At the vdW-DF level, TiMo5Ir2 (space group P-4m2) (remark: doubtful: it includes the strain energy of another functional's geometry) shows a ΔH_f of -0.21 eV per atom.
At the PET-OMat-S (machine-learned potential) level, MgFe2O3 (space group C2/m) (at 4.5 GPa) (remark: not the ground state; doubtful) shows an atomic volume of 10.0 Å³ per atom.
In experiments on unstrained BeO (P42/mnm), the volume is 6.97 Å³/atom (diffraction). According to Tersoff (force field), beta-BeO (+2.4% biaxial strain in the (100) plane) has an atomic volume of 8.2 Å³ per atom.
According to r²SCAN, WPtCd (space group P4/nmm) (-1.5% biaxial strain in the (001) plane) has a (001) out-of-plane strain of 1.307 %.
According to HSE, HfCrSi2C4 (space group P3m1) (remark: doubtful: the cell is unstable against strain in DFT) has a C11 of 342.7 GPa, a C12 of 109.4 GPa, a C13 of 98.94 GPa, a C33 of 369.2 GPa and a C44 of -13.59 GPa.
According to TM, SrGdO4 (space group Cm) has a spin polarization near E_F of 99.40 % and a maximum atom-resolved spin moment of 6.717 Bohr magnetons.
According to HSE, Mg2CdCuS4 (space group R3m) has a DOS within ~0.2 eV of E_F of 0.433 states/eV per atom.
At the TASK level, Zn4S3Se (space group P-4m2) shows a calculated bandgap energy of 3.45 eV.
At the GGA-PBEsol level, AlNi3Pt4 (space group I4/mmm) (remark: doubtful: the cell and its end members may not have kept one structure) shows a ΔH_mix relative to NiPt (P4/mmm) and AlPt (P4/mmm) of -76.04 meV per atom.
According to GGA-PBEsol, GeC (space group R-3m) has a calculated bandgap energy of 0.41 eV.
According to GGA-PBEsol, Ag2Al2TeSe3 (space group Pm) has a B_0 of 49 GPa.
According to HISS+SOC, Ru4Al3Ge (space group Pmmm) (remark: doubtful: the k-mesh, or the interpolation on it, may be too coarse) has a DOS within ~0.2 eV of E_F of 0.373 states/eV per atom.